First-principles data

r²SCAN+rVV10 gives HgCo(SeCN)4 (cobalt mercury tetraselenocyanate) (space group I-4) a volume per atom of 20.3 A^3/atom. Experimentally, it has a volume of 21.00 Å³/atom (213 K, diffraction). r2SCAN gives Sc6As2S (space group P-62m) a volume per atom of 19.1 A^3/atom. r2SCAN gives Dy3Er2S6 (space group C2/m) a volume per atom of 22.3 A^3/atom. r2SCAN predicts that AlB2-type titanium diboride (spin polarisation off) has a volume per atom of 8.5 A^3/atom. In the lab, TiB2 (P6/mmm) shows a volume of 8.55 Å³/atom (diffraction). HSEsol gives Hg7MgSe32Zn24 (space group Cm) a volume per atom of 23.6 A^3/atom. r2SCAN gives MnN (space group F-43m) a volume per atom of 11.0 A^3/atom. r2SCAN gives Na2Cr2O7 (sodium dichromate(VI)) (space group P-1) a volume per atom of 13.9 A^3/atom. In experiments on it, the volume is 14.51 Å³/atom (diffraction). LDA predicts that pabstite (BaO9Si3Sn) has a volume per atom of 13.5 A^3/atom. In experiments on it, the volume is 13.77 Å³/atom (diffraction). r2SCAN gives Ti4V3Mn5 (space group Amm2) a volume per atom of 14.2 A^3/atom. r2SCAN predicts that BaHg9Mg2 (space group I41/amd) has a volume per atom of 24.6 A^3/atom. HSEsol predicts that Ag40O32Si7Sn (space group Cm) has a volume per atom of 13.9 A^3/atom. PBEsol predicts that Ge3LaRh (space group I4mm) has a volume per atom of 19.4 A^3/atom. r2SCAN gives AgSn4 (space group Ccce) a volume per atom of 25.7 A^3/atom. LDA gives Hf3Zr5N8 (space group R-3m) a volume per atom of 11.4 A^3/atom. r2SCAN predicts that B2Mo2Ru (space group Pnnm) has a volume per atom of 11.0 A^3/atom. r²SCAN+U gives Mo2O5 (dimolybdenum pentoxide) (space group I-4) a volume per atom of 13.5 A^3/atom.